{"formula": "Cu2BeSiS4", "sg": "I-42m", "xc": "HSE", "calculated direct gap Eg^dir [eV]": 2.84}
{"formula": "NdGaCl4", "sg": "I41/amd", "xc": "HSE", "remark": "4f levels left out", "calculated direct gap Eg^dir [eV]": 4.07}
{"formula": "SrPdSe", "sg": "Cmcm", "xc": "HSE", "calculated direct gap Eg^dir [eV]": 0.99, "calculated band gap including spin-orbit coupling [eV]": 0.87}
{"formula": "NaNbO3", "sg": "Cc", "xc": "HSE", "calculated direct gap Eg^dir [eV]": 5.23, "experimental value": "NaNbO3 (Pbcm): smallest direct gap = 4.45 eV (295 K, spectroscopic ellipsometry)"}